When PbAuMg (F-43m) is calculated with r2SCAN, the net magnetic moment μ is 0.00 Bohr magnetons per atom. We ran PBE on TaCuSr2O6 (Fm-3m) and found that its net magnetic moment μ is 0.00 Bohr magnetons per atom. We ran r2SCAN+rVV10 on BaZrCl6 (R-3) and found that its net magnetic moment μ is 0.00 Bohr magnetons per atom. We ran r2SCAN+U on Mn2LiGeO6 (P-1) and found that its net magnetic moment μ is 0.00 Bohr magnetons per atom. We ran r2SCAN on EuO2H2I (P21/m) (remark: the magnetic order is undecided) and found that its net magnetic moment μ is 1.04 Bohr magnetons per atom. We ran r2SCAN on Zr4CoP (P4/mcc) (remark: the magnetic order is undecided) and found that its net magnetic moment μ is 0.01 Bohr magnetons per atom. We ran r2SCAN+D4 on C2O2N2S2 (C2/c) and found that its net magnetic moment μ is 0.00 Bohr magnetons per atom. When lanthanum oxide fluoride (LaOF) (P42/mmc) is calculated with r2SCAN, the net magnetic moment μ is 0.00 Bohr magnetons per atom. We ran r2SCAN on TaOsSi (F-43m) and found that its net magnetic moment μ is 0.00 Bohr magnetons per atom. We ran HSE06 on LiBC2O6 (I-42d) and found that its net magnetic moment μ is 0.00 Bohr magnetons per atom. We ran r2SCAN+rVV10 on YRbTe2 (P63/mmc) and found that its net magnetic moment μ is 0.00 Bohr magnetons per atom. We ran r2SCAN on AuCsO2 (Immm) and found that its net magnetic moment μ is 0.00 Bohr magnetons per atom. When AgNa2H3 (Cmc21) is calculated with r2SCAN, the net magnetic moment μ is 0.00 Bohr magnetons per atom. We ran r2SCAN on CuGe4P3 (Amm2) and found that its net magnetic moment μ is 0.00 Bohr magnetons per atom. Experiment gives Ba2FeMoO6 (Fm-3m) a saturation moment per atom of 0.372 μB (polycrystal, 10 K, SQUID magnetometry). We ran r2SCAN on double perovskite Ba2FeMoO6 (Fm-3m) and found that its net magnetic moment μ is 0.40 Bohr magnetons per atom. We ran r2SCAN on Rh8Ni12Mn3B6 (Fm-3m) (remark: the magnetic order is undecided) and found that its net magnetic moment μ is 0.57 Bohr magnetons per atom.